Computed values

[r2SCAN] Ti4SiC3 (space group P63/mmc): E_f = -0.94 eV/atom
[r2SCAN] ThNiGe (space group P63/mmc, #194): E_f = -0.81 eV/atom
[r2SCAN] CaLaSi2 (space group Pmmn, #59): E_f = -0.71 eV/atom
[r2SCAN] Sr2PbO4 (space group Pbam, #55): E_f = -2.27 eV/atom [experimental value: formation enthalpy -1565 kJ/mol (powder, 298.15 K, isoperibol solution calorimetry in 6M HCl)]
[r²SCAN+rVV10] Na2Th3Ge3 (space group P63/mcm, #193): E_f = -0.50 eV/atom
[r²SCAN+rVV10] Na2Cd (space group P63/mmc): E_f = 0.04 eV/atom
[r2SCAN] Sc12Co6Sb (space group Im-3, #204): E_f = -0.29 eV/atom
[HSE06] Sr2Be2O3Te (space group R32, #155): E_f = -2.62 eV/atom
[r2SCAN] PrNiSn3 (space group Cmmm): E_f = -0.55 eV/atom
[PBEsol] Sc3Ni7B2 (space group P63/mmc, #194): E_f = -0.59 eV/atom
[r2SCAN] TiAl2Ge (space group I-4m2, #119): E_f = -0.36 eV/atom
[r2SCAN] Cd2Sn7Te10 (space group R-3m, #166): E_f = -0.28 eV/atom
[r2SCAN] Zr2Sn (space group Pnma), no spin: E_f = -0.53 eV/atom
[PBEsol] Na2Mg2Zr8In3N4 (space group P3m1, #156): E_f = -0.97 eV/atom
[r2SCAN] HfGe2 (space group Fddd, #70): E_f = -0.43 eV/atom
[r2SCAN] GdY17Ga6O36 (space group P1, #1): E_f = -3.44 eV/atom
[r2SCAN] CoNi3Si4 (space group Pm, #6): E_f = -0.47 eV/atom
[r2SCAN] Zr8GeSi7 (space group C2): E_f = -0.96 eV/atom
[r2SCAN] ZnMoTeO6 (space group P21212, #18): E_f = -1.67 eV/atom
[r2SCAN] TlIn3Ge4O14 (space group R-3m, #166): E_f = -1.72 eV/atom
[r²SCAN+U] Ni7Ti9O24 (space group P1, #1): E_f = -2.56 eV/atom
[r2SCAN] Fe3As (space group P63/mmc, #194): E_f = -0.02 eV/atom
[r2SCAN] RbAgHfSeS2 (space group P21/m, #11): E_f = -1.36 eV/atom
[HSE06] Sr9Pb3Ir8O36 (space group R32, #155): E_f = -1.42 eV/atom